Computed values

Calculations on B2NSb [#160] with DFT-HSE06 yield a volume of 12 Å³ per atom. With DFT-r2SCAN, we obtain for SbGaO3 [#8] a volume of 13 Å³ per atom. With PET-OMat-S (machine-learned potential), we obtain for TaCrNi6 [#25] a volume of 12 Å³ per atom. With MACE-MPA-0 (machine-learned potential), we obtain for LaTaO4 [Pbca] a volume of 14 Å³ per atom. In the lab, LaTaO4 (Pbca) shows a volume of 13.66 Å³/atom (diffraction). Calculations on CsBiTe2 [R3m] with DFT-PBEsol yield a volume of 40 Å³ per atom. With DFT-r2SCAN, we obtain for TaNb3N4 [#11] a volume of 11 Å³ per atom. With DFT-PBEsol, we obtain for Mn2FePb [#123] (remark: doubtful) a volume of 15 Å³ per atom. With PET-OMat-S (machine-learned potential), we obtain for SrCu2O2 [#141] a volume of 15 Å³ per atom. With SevenNet-0 (machine-learned potential), we obtain for K2NaNF6 [Fm-3m] a volume of 14 Å³ per atom. With rVV10, we obtain for Fe2MnNi [#225] a volume of 12 Å³ per atom. Calculations on Hf2Co2Zn [#127] with DFT-r2SCAN yield a volume of 15 Å³ per atom. Calculations on rock-salt tin(II) sulfide [#225] (1.5 GPa) with revTPSS yield a volume of 24 Å³ per atom. Experiment gives SnS (Fm-3m) at ambient pressure a volume of 24.39 Å³/atom (diffraction).